Hg4Zn3Se2Te5 (R3m) / HISS+SOC (remark: doubtful: the gap is so narrow that the bands may be crossed or inverted) / calculated VBM–CBM gap: 0.13 eV
Sc10CuAu (I4/mmm) / r²SCAN (remark: doubtful: two programs disagree under PBEsol) / net magnetization: 0.70 μ_B/atom
Ca2ZnAs2 (Cmc21) / PBEsol (remark: doubtful) / relative permittivity εr (electronic contribution, averaged over directions): 11.00 / static refractive index n(0) averaged over directions: 3.317
Mg2TiO4 (C2/m) / TM / V/N: 11.7 Å³ per atom
Sc6N3SO2 (C2/m) / r²SCAN / formation enthalpy: -2.49 eV atom⁻¹
Cs2K2Cd4AsP3 (Cm), 2 GPa / PBEsol / V/N: 28.0 Å³ per atom
Na6O2S (P-31m) / HSEsol / calculated VBM–CBM gap: 2.20 eV
MoPdNi2Ge2 (P4mm), under uniaxial strain of -1.5% in the [001] direction / TASK / electronic density of states near the Fermi level (within about 0.2 eV): 0.754 states/eV per atom
Au5In (P-62m) / SevenNet-0 (machine-learned potential) (remark: doubtful: it relaxed to a cell whose proportions differ from the given one's by over 8%) / formation enthalpy: -0.10 eV atom⁻¹
MgHg3SeTe3 (R3m), -1.6% biaxial strain in the (0001) plane / HISS / calculated VBM–CBM gap: 0.47 eV
Li2AcAlTeSe2S (P1) / r²SCAN / static εr: 14.0
Ca2HgF6 (Immm) / PBEsol / bulk modulus: 91 GPa
CsAuMgTe2 (Cmme), +3% isotropic strain within the (010) plane / HSE06 / maximum first-shell bond length around tellurium: 2.841 Å / out-of-plane strain ε⊥ for the (010) orientation: -2.246 %
chromium tetraboride (Immm), under uniaxial strain of -0.8% in the [100] direction / PBEsol / frequency of the lowest Γ-point optical mode (negative values denote imaginary frequencies): 403.7 cm^-1
AlSnCu (Ima2) / r2SCAN+SOC / formation enthalpy: 0.06 eV atom⁻¹
Ca4BiTe2Br (I4/mmm), at 2 GPa / LDA / V/N: 28.4 Å³ per atom
BaAu2Sn2 (I4/mmm), cell parameters taken from BaAu2Ga2 / HSE12s / frequency of the lowest Γ-point optical mode (negative values denote imaginary frequencies): 51.31 cm^-1
Sc3YO (Pm-3m), 0.5 GPa / HSE12s / V/N: 20.2 Å³ per atom
Ir2ZnGe (Fm-3m) / PBEsol / single-crystal elastic constant C44: 72.59 GPa / orientationally averaged unscreened plasma frequency: 4.741 eV / direction-averaged ρλ: 16.26 10⁻¹⁶ Ω m² / Hill-averaged Poisson ratio: 0.405 / vL (polycrystal): 4.421 km/s / transverse elastic wave velocity in the polycrystal: 1.765 km/s
Bi2S2Te (C2/m), -1.5% uniaxial strain along [100] / HSE06+D3(BJ) / calculated lowest direct bandgap: 1.744 eV / strain energy: 1.159 meV per atom / uniaxial stress σ (positive in tension): -0.924 GPa
Mg6AgSn (P4/mmm) / SevenNet-l3i5 (machine-learned potential) / V/N: 21.7 Å³ per atom
HfNiP (P63/mmc) / SCAN / formation enthalpy: -1.15 eV atom⁻¹
TiNb2CoIr2Al6 (Cmmm) / SevenNet-l3i5 (machine-learned potential) (remark: doubtful: it relaxed to a cell whose proportions differ from the given one's by over 8%) / formation enthalpy: -0.54 eV atom⁻¹
TaCoGe (P4/nmm), +1.5% uniaxial strain along [001] / HISS / calculated VBM–CBM gap: 0.00 eV
1T-vanadium diselenide, under uniaxial strain of -1% in the [0001] direction / HSE06+D3(BJ) / frequency of the lowest Γ-point optical mode (negative values denote imaginary frequencies): 155.3 cm^-1
Sr3Bi2Se6 (R-3m), -1.5% uniaxial strain along [1-100] / LDA / calculated VBM–CBM gap: 0.62 eV
BaMnGa2Ge (P4/mmm), +1.2% isotropic strain within the (100) plane / MACE-MPA-0 (machine-learned potential) / V/N: 22.9 Å³ per atom
KNaZn2Sb2 (P-3m1) / PBEsol / bulk modulus: 27 GPa
zincblende aluminum arsenide (F-43m) / LDA / V/N: 22.6 Å³ per atom [measured: volume 22.67 Å³/atom (diffraction)]
NaAuGeSe2 (P2/c) / HSE06 / calculated lowest direct bandgap: 2.131 eV
Ba2InPO6 (Fm-3m), under biaxial strain of +2.25% in the (001) plane, other dimensions fixed / PBEsol (remark: without LO-TO splitting) / highest optical phonon frequency at Γ: 691 cm^-1
V6GeSn (Pm-3) / PET-OMat-S (machine-learned potential) / formation enthalpy: -0.18 eV atom⁻¹